Calculated properties

Compound	Symmetry	System	Functional	Atomic volume [Å³/atom]	experiment
Nd2CuO4	I4/mmm	ε_biax = -1.5% in the (001) plane	DFT-PBEsol	12	unstrained Nd2CuO4 (I4/mmm): volume 13.53 Å³/atom (diffraction)
cubic Laves phase LaPt2	-	-	PET-OMat-S (machine-learned potential)	20	volume 19.58 Å³/atom (diffraction)
WAs	P63mc	-	PET-OMat-S (machine-learned potential)	18	-
ordered PdGe0.25Si0.75	Pm	-	PET-OMat-S (machine-learned potential)	15	-